| Crystal | Symmetry | System | Method | Remark | Result | experiment |
|---|---|---|---|---|---|---|
| Cs1 Li1 Mn1 Te2 | No. 119 | biaxial ε_∥ = -0.8%, (001) plane | r2SCAN | not the ground state; without LO-TO splitting | highest-frequency Γ mode without LO–TO splitting 317 cm⁻¹ | - |
| Ag1 Ti2 | No. 139 | - | vdW-DF-cx | - | cell volume per atom 16.7 Å^3/atom | - |
| MgYAu2Zn2 | P-3m1 | - | PET-OMAD-S (machine-learned potential) | - | elastic stiffness coefficient c44 30.56 GPa; VRH Poisson's ratio 0.325; longitudinal wave speed c_L in a polycrystal 3.739 km/s; aggregate shear-wave velocity V_S 1.902 km/s; elastic-constant Debye temperature T_D 240.3 K | - |
| Pt3 V1 | No. 221 | - | LAK | - | cell volume per atom 15.4 Å^3/atom | volume = 14.59 Å³/atom (diffraction) |
| Al2 Ga2 N3 P1 | No. 8 | - | LDA | - | ΔH_mix relative to Ga4N3P (Cm) and Al4N3P (Cm) -29.57 meV/atom | - |
| CsCl-type ruthenium monoaluminide | - | biaxial ε_∥ = +0.5%, (110) plane | r2SCAN | - | density of states N(E) averaged over approximately E_F ± 0.2 eV 0.768 states/eV per atom; Fermi velocity averaged over the Fermi surface 5.761 10⁵ m/s; intraband plasma frequency ω_p (isotropic average) 7.953 eV; orientationally averaged ρλ figure of merit 5.610 10⁻¹⁶ Ω m²; energy relative to the unstrained structure 0.895 meV/atom; mean in-plane stress (negative in compression) 2.098 GPa | - |
| Al2 As2 Ga1 P1 | No. 119 | +2% [001] uniaxial strain, lateral dimensions fixed | vdW-DF3-opt1 | - | theoretical E_g^dir 1.327 eV | - |
| In1 Pd5 | No. 189 | in the unit cell of Ag5In | PBEsol | - | ρλ product along [001] 16.21 10⁻¹⁶ Ω m² | - |
| In3AlP2N2 | Cmm2 | - | PET-OMAD-S (machine-learned potential) | - | enthalpy of formation -0.17 eV per atom | - |
| Al1 Nb1 | No. 198 | in the unit cell of NbSn | WC | - | density of states N(E) averaged over approximately E_F ± 0.2 eV 1.039 states/eV per atom | - |
| Ca1 Ge1 N1 | No. 129 | - | r2SCAN | - | a 3.642 Å; lattice constant c 7.172 Å; ρ_calc 4.423 g cm⁻³; mean distance to the closest neighbouring atom 2.012 Å | - |
| GeS2 | I-42d | at 4 GPa | evGW@r2SCAN | - | theoretical E_gap 3.94 eV | GeS2 (phase not stated) at ambient pressure: band gap = 3.4 eV |
| S1 Sc2 Se3 Zn1 | No. 1 | - | HSE06 | - | cell volume per atom 27.7 Å^3/atom | - |
| Ni1 Pd1 Ti4 | No. 123 | - | HSE06 | - | K_0 156 GPa | - |
| C2 Li2 Mg1 O6 | No. 166 | - | PBEsol | - | directional harmonic mean hole mass ⟨1/m_h*⟩⁻¹ 1.648 m₀ | - |
| chalcopyrite BeSiN2 | I-42d | - | HSE06 | - | theoretical E_gap 4.89 eV | - |
| Ag1 Ga1 Pd2 | No. 123 | - | HSE06 | - | density of states N(E) averaged over approximately E_F ± 0.2 eV 0.239 states/eV per atom; Fermi velocity averaged over the Fermi surface 10.55 10⁵ m/s | - |
| Al2 Br6 Pb1 | No. 146 | - | r2SCAN+D3(BJ) | - | directional harmonic mean hole mass ⟨1/m_h*⟩⁻¹ 1.288 m₀ | - |
| Rh1 Sn2 | No. 140 | biaxial ε_∥ = +2%, (110) plane | r2SCAN | - | perpendicular strain ε_⊥ along the (110) normal -1.593 % | - |
| Hf2 Nb1 S12 V5 | No. 1 | biaxial ε_∥ = +1.2%, (001) plane | r2SCAN | - | energy relative to the unstrained structure 2.291 meV/atom; mean in-plane stress (negative in compression) 1.504 GPa | - |
| Ge1 Re1 | No. 198 | - | HSE06 | - | theoretical E_gap 0.00 eV | - |
| Ca2 P2 Sr1 | No. 164 | - | AFQMC | - | cohesive energy 3.721 eV per atom | - |
| ordered GaP0.6As0.2Sb0.2 | No. 160 | - | HSE06 | - | cell volume per atom 22.5 Å^3/atom | - |
| PtSiO3 | C2/m | - | r2SCAN+rVV10 | - | mean interatomic distance between oxygen and its 2 nearest neighbouring atoms 1.783 Å | - |